| formula | symmetry | case | functional | remark | result |
|---|---|---|---|---|---|
| GaLi4F7 | F-43m, No. 216 | - | HSE | - | theoretical band gap 8.81 eV |
| PaOsAl2 | Fm-3m | - | r²SCAN | - | largest atomic moment 0.83 μB; magnetisation 0.00 T; lead of parallel spins over the best other order -61 meV per magnetic atom |
| eta6-Sn4Cu5 | - | - | r²SCAN | - | density 8.37 g/cm³; energy above competing phases 27 meV/atom; cohesive energy 3.59 eV/atom; states at Fermi level 0.32 per eV per atom |
| Ga8Cu3Ca3 | Immm, No. 71 | - | r²SCAN | - | density 5.79 g/cm³; energy above competing phases 20 meV/atom; cohesive energy 3.32 eV/atom; states at Fermi level 0.25 per eV per atom |
| GaAsSe | Pbam, No. 55 | - | r²SCAN+rVV10 | - | volume 24.3 Å³/atom |
| RhTaSi (0 1 3) | Pnma, No. 62 | - | r²SCAN+rVV10 | - | surface energy 3.03 J/m2 |
| WAl24Y7O48 | C2, No. 5 | - | r²SCAN | - | volume 10.6 Å³/atom |
| chalcopyrite magnesium germanium phosphide | - | - | r²SCAN | - | distance from the electrons' edge to the other spin's 0.00 eV; electrons' distance to the next band at their edge 0.29 eV; holes' least distance to the next band, among the states near their edge 0.15 eV; hole mass in the lightest direction 0.34 mₑ; hole mass in the heaviest direction 0.61 mₑ; distance from the holes' edge to the other spin's 0.00 eV |
| C8O4Se2 | Pnnm, No. 58 | - | evGW0 from r²SCAN | - | least direct gap by evGW0 3.36 eV |
| IrMo3Ta4 (1 1 1) | Pmmm, No. 47 | - | r²SCAN | - | work function 4.25 eV |
| Zr4HfN6 | Cmcm, No. 63 | single carbon impurity atom | r²SCAN | - | heat of solution of C on N's site 0.81 eV; heat of solution of C on N's site at saturation 0.81 eV; change of volume by one atom of C on N's site 2.8 Å³ |
| OsYB4 (0 4 1) | Pbam, No. 55 | - | r²SCAN+rVV10 | - | surface energy 2.55 J/m2 |
| Cd4Te6O13Cl6 | P-1, No. 2 | - | r²SCAN+U, scaled to measurement | - | energy of Mn²⁺'s emission from r2SCAN+U 1.93 eV |
| cubic SrTiO3 | Pm-3m | - | r²SCAN, averaged at 300 K, over all directions | - | mean hole mass 1.84 mₑ |
| Zn16Ge8Si7BN32 | P1 | - | r²SCANh | the magnetic order is undecided | magnetic moment 0.02 μB/atom |
| InBi6Y17O36 (1 1 -1) | P1, No. 1 | - | r²SCAN | - | surface energy 1.05 J/m2 |
| Ti3HfSb2 (0 0 1) | I4mm, No. 107 | - | r²SCAN | - | surface energy 1.18 J/m2 |
| Al2AgPr | R-3m, No. 166 | - | r²SCAN | 4f levels left out | theoretical band gap 0.00 eV |
| L12 TiZn3 | Pm-3m | (100) surface | r²SCAN | - | surface energy 1.60 J/m2 |
| SnNiTm (2 0 1) | Pnma, No. 62 | nonmagnetic calculation | r²SCAN+rVV10 | - | work function 3.79 eV |
| GaCe7 | Fm-3m, No. 225 | - | r²SCAN | - | volume 24.9 Å³/atom |
| Cu2Cs3Br6 | I4/mmm, No. 139 | - | r²SCAN | - | bulk modulus 20 GPa |
| wurtzite-derived zinc silicon nitride | - | - | the study of doping limits (r²SCAN+rVV10, against HSE06's band edges) | - | n-type doping limit below the conduction-band bottom 0.73 eV; p-type doping limit above the valence-band top 1.36 eV; higher doping limit 1.36 eV |
| BeRu15C64O64 | C2/m | - | HSE | - | theoretical band gap 0.98 eV |
| SnPdHo (11-21) | P-62m, No. 189 | - | r²SCAN | - | surface energy 1.11 J/m2 |
| TlY3 (1 1 1) | Pm-3m, No. 221 | - | r²SCAN | - | work function 3.41 eV |
| ZnMg2S3 | Cmc21, No. 36 | - | a hybrid's calculation of manganese's light (HSE06 ΔSCF on r²SCAN+U's structure, scaled to measurement) | - | energy of Mn²⁺'s emission 2.215 eV |
| Ca3PbS4 | Pm-3m | - | r²SCAN+rVV10 | - | volume 23.9 Å³/atom |
| Al2Te4O11 | P21/c | - | r²SCANh | - | magnetic moment 0.00 μB/atom |
| Al5Co2 (11-20) | P63/mmc, No. 194 | nonmagnetic calculation | r²SCAN | - | work function 4.33 eV |
| AuLiS | Fddd, No. 70 | - | r²SCAN | - | formation energy -0.83 eV/atom |
| Ti8Al7ScN16 | P-1, No. 2 | - | r²SCAN | - | volume 9.1 Å³/atom |